[DFT (LDA)] KNaMoO4 [Cmcm]: density = 3.37 g/cm³
[an estimate of Eu²⁺'s light (r2SCAN+U ΔSCF and a learned potential's force constants, scaled to measurement)] Sr3AlO4F [I4/mcm]: estimated energy of Eu²⁺'s 5d-4f emission = 2.44 eV
[r2SCAN+rVV10] RaSeS [P4/mmm]: formation energy = -1.52 eV per atom
[DFT-r2SCAN] RbBF4 [F-43m]: net magnetic moment = 0.00 μB per atom
[DFT-HSE06] LiGaSi2N4 [I-4]: calculated least direct gap = 4.87 eV
[r2SCAN+rVV10] TaOF2 [Cmmm], (110) surface plane: semilocal ionisation energy = 5.96 eV, semilocal electron affinity = 5.64 eV
[HSE06+D3] ThAgAsO [P4/nmm]: volume = 17.4 Å³ per atom
[DFT-r2SCAN] Hf2Au [I4/mmm]: volume = 20.3 Å³ per atom [experiment: volume = 20.19 Å³/atom (diffraction)]
[DFT-r2SCAN] Cs3NbO4 [P21/m]: volume = 25.2 Å³ per atom
[DFT-PBE] H–Si(O)(O)–CH2–Si–Cl dimers at −1% strain: strain and crowding energy = 1.16 eV per dimer, ionisation energy = 4.59 eV
[DFT-r2SCAN] YBi2TcO8 [C2/m]: density = 6.89 g/cm³, energy above competing phases = -13 meV/atom, cohesive energy = 5.11 eV/atom
[DFT-r2SCAN] Co2VSi [F-43m]: volume = 11.5 Å³ per atom